Simulation summary

With vdW-DF3-opt2, we obtain for As1 Ba1 Hf1 O8 P1 [Cm] (+2.4% biaxial strain in the (100) plane, other dimensions held) a theoretical band gap of 4.4 eV.

With HSE06, we obtain for Mn1 O6 Sr1 Te1 [P312] a hole mass (harmonic mean over directions) of 2.882 m_e, a shear modulus (Hill average) of 55.02 GPa, a Young's modulus (Hill average) of 141.4 GPa, an elastic constant C11 of 250.4 GPa, an elastic constant C12 of 104.6 GPa and an elastic constant C13 of 56.16 GPa.

Calculations on CuAgGa4As2Te4 [C222] with mTASK yield a theoretical band gap of 0.6 eV.

Calculations on wurtzite CdTe [P6_3mc] (+2.4% shear strain between [11-20] and [1-100]) with HSE06 yield a theoretical band gap of 1.5 eV. When CdTe (wurtzite, P63mc) is measured, the band gap is 1.53 eV (nanostructure, micro-photoluminescence).

Calculations on MgCdSe2 [P-3m1] with PBEsol yield a theoretical band gap of 0.7 eV.

With HSE06, we obtain for Te1 Ti1 [P-6m2] a volume of 21 Å³/atom. Experimentally, Te1 Ti1 (P63/mmc) has a volume of 20.34 Å³/atom (diffraction).

With GFN1-xTB (tight binding), we obtain for Al1 As3 Ga2 [I-4m2] (+2.4% biaxial strain in the (001) plane) a volume of 24 Å³/atom.

Calculations on bcc Ar [Im-3m] with rVV10 yield a theoretical smallest direct gap of 8.340 eV. In experiments on Ar (solid, Fm-3m), the band gap is 14.16 eV.